Computed values

DFT (PBEsol) run on MgHg2ZnS4 (I-42m, No. 121) finished: volume = 23.0 Å³/atom
DFT (PBEsol) run on Cd2ZnS2Te (P3m1, No. 156) finished: bulk modulus B_0 = 54 GPa
rVV10 run on WTa3Se4Te4 (P3m1) finished: calculated energy gap = 0.00 eV
DFT (PBEsol) run on MgYAu2Zn2 (P-3m1, No. 164) finished: C33 = 111.9 GPa, C44 = 26.75 GPa, Poisson's ratio (Voigt–Reuss–Hill average) = 0.334, polycrystalline P-wave velocity = 3.833 km s⁻¹, isotropic aggregate V_S = 1.912 km s⁻¹, elastic-constant Debye temperature T_D = 241.7 K
PET-MAD-S 1.6 (machine-learned potential) run on Be2ZnSSe2 (Cmc2_1, No. 36) (remark: without LO-TO splitting) finished: highest phonon wavenumber at q = 0 (without LO–TO splitting) = 549 cm⁻¹
DFT-LDA run on wurtzite BP (remark: without LO-TO splitting) finished: highest phonon wavenumber at q = 0 (without LO–TO splitting) = 814 cm⁻¹ [lab value: BP (zinc blende, F-43m): highest zone-centre phonon = 794 cm⁻¹ (300 K, Raman scattering)]
SOGGA run on Mg3MoW2Rh6 (Cmmm) finished: volume = 14.5 Å³/atom
DFT-LDA run on LaN (P6_3/mmc, No. 194) finished: volume = 20.8 Å³/atom [lab value: LaN (Fm-3m): volume = 18.50 Å³/atom (diffraction)]